r2SCAN meta-GGA gives Mg2MnAl3 in Pmna a mean atomic volume of 17.3 Å³/atom.

r2SCAN meta-GGA gives triclinic CaZrWN4 in P-1 a mean atomic volume of 14.7 Å³/atom.

r²SCAN+rVV10 predicts that orthorhombic Zn4SnO5 in Pca21 has a mean atomic volume of 13.2 Å³/atom.

r²SCAN+rVV10 predicts that trigonal Sn2Ge2Sb5 in P3m1 has a mean atomic volume of 29.7 Å³/atom.

r2SCAN meta-GGA gives trigonal ordered Zr0.5Ti1.5Mn3Si in P3m1 a mean atomic volume of 14.1 Å³/atom.

r2SCAN meta-GGA predicts that orthorhombic LiV4Co2B12 in Immm has a mean atomic volume of 7.7 Å³/atom.

r2SCAN meta-GGA predicts that HfZn3 in Cmcm has a mean atomic volume of 15.7 Å³/atom.

HSE06 hybrid DFT gives triclinic K8SrCaW4ReO20(AsO4) in P1 a mean atomic volume of 17.0 Å³/atom.

In experiments on K2O (Fm-3m), the volume is 22.22 Å³/atom (diffraction). r2SCAN meta-GGA predicts that K2O in Pnma has a mean atomic volume of 19.8 Å³/atom.

r²SCAN+rVV10 gives triclinic Sb4As2Te3 in P-1 a mean atomic volume of 30.3 Å³/atom.

r2SCAN meta-GGA predicts that Ca3NbO5 in P63/mmc has a mean atomic volume of 14.2 Å³/atom.

r²SCAN+rVV10 gives Sr2AgHgSnBi in P3m1 a mean atomic volume of 28.8 Å³/atom.

r²SCAN+rVV10 gives Co3In3P4 in Cmc21 (no spin) a mean atomic volume of 16.3 Å³/atom.

r2SCAN meta-GGA gives rhombohedral Mg3GeO5 in R-3m a mean atomic volume of 9.9 Å³/atom.

HSE06 hybrid DFT predicts that Cr5O12 in R-3c has a mean atomic volume of 15.0 Å³/atom.

r2SCAN meta-GGA gives tetragonal YGa3Ge in I4/mmm a mean atomic volume of 19.6 Å³/atom.

r2SCAN meta-GGA gives In3WO6 in P4mm a mean atomic volume of 16.0 Å³/atom.

r2SCAN meta-GGA gives monoclinic tantalum dinitride in C2/m a mean atomic volume of 14.9 Å³/atom.

r2SCAN meta-GGA gives orthorhombic BaAg3GaSe4 in I222 a mean atomic volume of 24.3 Å³/atom.

r2SCAN meta-GGA gives cubic Co10AlB3 in Fm-3m a mean atomic volume of 9.9 Å³/atom.

r²SCAN+rVV10 gives trigonal In2SbTe2 in P-3m1 a mean atomic volume of 34.9 Å³/atom.

r2SCAN meta-GGA predicts that K3SrF5 in P21/m has a mean atomic volume of 18.5 Å³/atom.

r2SCAN meta-GGA gives tetragonal Mn2AuGa in I4/mmm a mean atomic volume of 15.8 Å³/atom.

r2SCAN meta-GGA predicts that ScGa3O6 in R3 has a mean atomic volume of 10.1 Å³/atom.